First-principles data

Cd4Mn2Se3Te3 [Pm] by PBE → net magnetization 0.83 μ_B/atom
Ag₃Hf [P6₃/mmc] by r2SCAN → atomic volume 18.4 A^3/atom
C14 Fe₂Ti by RPBE (remark: doubtful) → near-Fermi-level density of states (DOS, window half-width ≈ 0.4 eV) 1.035 states/eV per atom, degree of spin polarisation around E_F -11.07 %, highest spin moment of any atom 1.928 μ_B [experiment: ordered moment = 1.4 μB (for Fe, the largest, on the 6h site, at 4 K)]
Li2TaAsO6 [P4/m] by PBE → atomic volume 10.6 A^3/atom
SnTiSr₂O₆ [I4/m] by PBE0 → computed bandgap energy 5.36 eV
TiTaMo2 [Imm2], +1% biaxial strain in the (100) plane by PBEsol → a 3.131 Å, lattice parameter b 4.483 Å, lattice parameter c 9.182 Å, crystallographic density D_x 10.84 g/cm^3, average nearest-neighbor distance ⟨d_NN⟩ 2.700 Å, smallest first-neighbour distance of molybdenum 2.662 Å
In₂GeSnO₇ [Cm] by SevenNet-0 (machine-learned potential) (remark: without LO-TO splitting) → highest phonon wavenumber at q = 0 (without LO–TO splitting) 871 cm⁻¹
HfPbBa₂O₆ [P4/mmm] by MACE-MPA-0 (machine-learned potential) → shear modulus (VRH average) 71.15 GPa, aggregate Young's modulus Y (VRH) 179.8 GPa, c11 237.8 GPa, c12 72.37 GPa, c13 72.28 GPa, c33 233.3 GPa
Sn₂NiAg₅ [Pm], -0.5% biaxial strain in the (100) plane by PBEsol → maximum first-shell Sn–neighbour separation r_max 3.061 Å, strain along the (100) plane normal 0.648 %
WN [P63mc], on the lattice of NbN by r2SCAN → average nearest-neighbor distance ⟨d_NN⟩ 1.980 Å, mean bond length between the W site and its 4 nearest neighbours 2.070 Å
AlGa₅In₂N₈ [P3m1], +0.8% biaxial strain in the (0001) plane by PBE → directionally averaged hole effective mass (harmonic mean) 0.549 m₀, elastic strain energy 1.602 meV per atom, ⟨σ_∥⟩ (tension positive) 2.596 GPa
neodymium orthoferrite (NdFeO₃) [Pm3̄m], at 5 GPa by PBEsol (remark: not the ground state) → atomic volume 10.4 A^3/atom [experiment: NdFeO3 (Pnma) at ambient pressure: volume = 11.82 Å³/atom (293 K, diffraction)]
MoNi [Pm3̄m] by MACE-MPA-0 (machine-learned potential) → atomic volume 13.4 A^3/atom
GaInO₃ [C2/m] by LDA → computed bandgap energy 1.30 eV [experiment: band gap = 3.3 eV (β-Ga2O3 type, approximate)]
Mo₃NbS₆Se₂ [P3m1] by LDA → atomic volume 17.8 A^3/atom
Mn₆Nb₇C₈ [P6/m] by PBE → net magnetization 0.34 μ_B/atom
cubic perovskite potassium niobium oxide, +2% biaxial strain in the (001) plane by MACE-MPA-0 (machine-learned potential) (remark: without LO-TO splitting) → highest phonon wavenumber at q = 0 (without LO–TO splitting) 447 cm⁻¹ [experiment: unstrained KNbO3 (cubic, Pm-3m): highest zone-centre phonon = 826 cm⁻¹ (710 K, LO3 mode, IR reflectance)]
Mo₄Nb₂WNi [P4/mmm], +1% biaxial strain in the (001) plane by PET-MAD-S 1.6 (machine-learned potential) → atomic volume 15.8 A^3/atom
Mg₆SeTe₅ [P3m1], +1.8% shear strain between [1-100] and [0001] by HSEsol → computed bandgap energy 2.71 eV
Zr2GeO6 [I4/mmm] by PBEsol → E_form -2.63 eV atom⁻¹
L12 PdCu3 [Pm-3m] by r2SCAN (remark: doubtful) → avg. Fermi velocity v_F 6.776 10⁵ m/s
wurtzite aluminum antimonide by GW (G0W0 from PBE) → computed bandgap energy 1.46 eV [experiment: AlSb (sphalerite, F-43m): band gap = 1.58 eV (300 K, indirect)]
PtCdCl₆ [R3̄] by PW91 → computed bandgap energy 1.42 eV
Sn₃GeS₂Se₆ [P3̄m1] by PET-OMat-S+D3(BJ) (machine-learned potential) → shear modulus (VRH average) 14.19 GPa, aggregate Young's modulus Y (VRH) 36.53 GPa, c11 99.26 GPa, c12 33.25 GPa, c13 19.68 GPa, c33 17.27 GPa
SnCoRu₂ [Fm3̄m] by PBEsol → crystallographic density D_x 11.04 g/cm^3, average nearest-neighbor distance ⟨d_NN⟩ 2.647 Å, a 6.114 Å, mean bond length between the Co site and its 8 nearest neighbours 2.647 Å
HfTi3O8 [P2/c], P2/c order with 25% unlike pairs by r2SCAN (remark: doubtful: it includes the strain energy of another functional's geometry) → E_form -3.49 eV atom⁻¹
W₂Sn₂S₇Se [P3m1] by LDA (remark: doubtful: it includes the strain energy of another functional's geometry) → E_form -0.49 eV atom⁻¹
SnLiKN₂ [P4̄m2], +1% biaxial strain in the (100) plane by PET-OMat-S (machine-learned potential) → elastic strain energy 1.199 meV per atom, ⟨σ_∥⟩ (tension positive) 1.070 GPa
PbSi4Ge5 [I-4m2], +2% biaxial strain in the (001) plane, other dimensions held by revTPSS → computed bandgap energy 0.00 eV
NiPtFe [P3m1] by PET-OMat-S (machine-learned potential) → atomic volume 13.1 A^3/atom
ordered Sc₀.₇₅Al₀.₂₅N [P4̄3m] by PBEsol → lowest q = 0 optical phonon frequency ν_opt (minus sign if imaginary) 221.3 cm⁻¹
GaAlCu₂O₄ [P3̄m1], -0.8% biaxial strain in the (10-10) plane by PBE → lattice parameter c 11.41 Å, crystallographic density D_x 5.569 g/cm^3, average nearest-neighbor distance ⟨d_NN⟩ 1.888 Å, smallest first-neighbour distance of gallium 1.987 Å, maximum first-shell Ga–neighbour separation r_max 2.000 Å, strain along the (101̄0) plane normal 0.545 %